r²SCAN gives orthorhombic Hf₂NiRh₅ [Pbam, No. 55] a reflectance (450 nm) of 57 %, a reflectance (550 nm) of 41 %, a reflectance (633 nm) of 51 % and a reflectance (650 nm) of 55 %. r²SCAN gives hexagonal LuAuIn [P6̄2m, No. 189] a reflectance (450 nm) of 48 %, a reflectance (550 nm) of 59 %, a reflectance (633 nm) of 61 % and a reflectance (650 nm) of 62 %. r²SCAN shifted to the HSE06 gap gives rhombohedral Cu₂NiSn₃S₈ [R3̄m, No. 166] a refractive index at long wavelengths of 2.95, an electronic permittivity of 8.73, a refractive index at 589 nm of 3.47, a birefringence at long wavelengths of 0.020, a birefringence at 589 nm of 0.189 and an onset of direct absorption at 1 per μm of 1.57 eV. r²SCAN predicts that SmPO4 [P21/c] has a shear modulus of 65.4 GPa, a Young's modulus of 168 GPa, a Poisson ratio of 0.29, a density of 5.72 g/cm³, a hydrostatic bulk modulus of 130 GPa and a universal anisotropy index of 0.41. Measurements on it find a shear modulus of 62 GPa (polycrystal), a Young's modulus of 160 GPa (polycrystal) and a bulk modulus of 127 GPa (polycrystal).